Computed values

At the DFT (PBEsol) level, B32 lithium aluminide shows a C44 of 56.94 GPa, a Drude ħω_p (rms average over x, y and z) of 3.031 eV, a ρ × λ (directional average) of 31.00 10⁻¹⁶ Ω m², an isotropic Poisson ratio (VRH) of 0.214, a longitudinal sound speed in the polycrystalline material of 7.345 km s⁻¹ and a transverse elastic wave velocity in the polycrystal of 4.429 km s⁻¹. At the PET-OMAD-S (machine-learned potential) level, tetragonal Sr2H2BrCl (P4mm) shows a transverse elastic wave velocity in the polycrystal of 2.269 km s⁻¹ and a Debye temperature derived from elastic moduli of 277.3 K. According to DFT (PBE), Li2CaGeO4 (I-42m) has a volume of 11.4 Å3/atom. Measurements on it find a volume of 10.89 Å³/atom (diffraction). According to DFT (PBEsol), cubic NbHf3C4 (Pm-3m) has a volume of 11.9 Å3/atom. At the r2SCAN meta-GGA level, AlIn (P4/mmm) shows a mean density of states in a window of roughly ±0.4 eV centred on EF of 0.404 states/eV per atom. At the DFT (PBEsol) level, magnesium aluminium oxide spinel (Fd-3m) (under uniaxial strain of -2% in the [001] direction) shows a volume of 9.5 Å3/atom. In the lab, unstrained MgAl2O4 (Fd-3m) shows a volume of 9.45 Å³/atom (diffraction). At the DFT (PBEsol) level, hexagonal CdSrGe (P-6m2) shows a mean density of states in a window of roughly ±0.2 eV centred on EF of 0.455 states/eV per atom, an average electron speed at the Fermi level of 4.182 10⁵ m/s, a Voigt–Reuss–Hill shear modulus of 26.76 GPa, a polycrystalline Young's modulus (Hill) of 66.58 GPa, a C11 of 104.6 GPa and a C12 of 36.92 GPa. At the DFT (PBEsol) level, B1 beryllium monoxide shows a ΔE relative to the WZ phase of 430.6 meV/atom.